Simulation summary

HgIn2Se4 (space group I-4) | WC | computed smallest valence-to-conduction band gap at the same k-point 0.462 eV [expt.: band gap 1.45 eV]
Si<sub>6</sub>CSn<sub>4</sub>Ge (space group P1, No. 1) | PBEsol | cell volume per atom 22 Å³/atom
Hf2Rh (space group I4/mmm) | r2SCAN | ΔH<sub>f</sub> -0.7 eV atom⁻¹ [expt.: Hf2Rh (Fd-3m): formation enthalpy -201 kJ/mol (give or take 0.016)]
ordered In<sub>0.5</sub>Ga<sub>0.5</sub>As (space group R-3m, No. 166), under biaxial strain of +0.75% in the (11-20) plane | CHGNet 0.3.0 (machine-learned potential) | cell volume per atom 22 Å³/atom
Cs<sub>2</sub>SrCdSb<sub>2</sub> (cesium strontium cadmium antimonide) (space group P-4m2, No. 115) | DD-PBE0 | computed band gap 1.2 eV
Re<sub>3</sub>Pd<sub>5</sub> intermetallic (space group Cmmm, No. 65) | MACE-MPA-0 (machine-learned potential) | B<sub>0</sub> 232 GPa
ordered Ta<sub>0.2</sub>Nb<sub>0.8</sub>Ru (space group P2/m, No. 10) | PBEsol | density of states within about 0.2 eV of the Fermi energy 0.661 states/eV per atom
cubic perovskite CsMgF<sub>3</sub>, relaxed from Pm-3m | HSE06 | cell volume per atom 15 Å³/atom
Ga<sub>2</sub>Al<sub>3</sub>N<sub>4</sub>P (space group I-4m2, No. 119) | PBEsol | density of states within about 0.2 eV of the Fermi energy 0.029 states/eV per atom
HgMnF<sub>6</sub> (mercury manganese fluoride) (space group C2/m, No. 12) | SCAN+rVV10 | total magnetic moment per atom 0.4 μB/atom
Rb<sub>2</sub>MgH<sub>4</sub> (rubidium magnesium hydride) (space group I4/mmm, No. 139) | MACE-MPA-0 (machine-learned potential) | VRH shear modulus G 13.77 GPa | Young's modulus (Voigt–Reuss–Hill average) 34.63 GPa | elastic stiffness c11 41.46 GPa | elastic stiffness c12 13.22 GPa | elastic stiffness c13 14.65 GPa | elastic stiffness c33 46.98 GPa
Cs3Na3P2 (space group P3m1) | r2SCAN | cell volume per atom 37 Å³/atom
Cu<sub>2</sub>Al<sub>9</sub> intermetallic (space group P2<sub>1</sub>/c, No. 14), +2.25% [010]/[100] shear strain | r2SCAN (remark: doubtful) | strain-induced change in total energy 0.672 meV atom⁻¹
SbAs (space group Pmma, No. 51), 67% unlike-species pairs, Pmma ordering | HSE12s | computed band gap 0.0 eV [expt.: SbAs (R3m): band gap 0 eV (metallic, no gap)]
AgAuNiSn intermetallic (space group P3m1, No. 156) | MACE-MPA-0 (machine-learned potential) (remark: without LO-TO splitting) | highest phonon wavenumber at q = 0 (without LO–TO splitting) 203 cm⁻¹
Sr<sub>2</sub>Pd<sub>4</sub>ZnGe<sub>3</sub> (strontium palladium zinc germanide) (space group P-4m2, No. 115) | SevenNet-0 (machine-learned potential) | lowest ω<sub>opt</sub>(Γ) (< 0 if imaginary) 21.51 cm⁻¹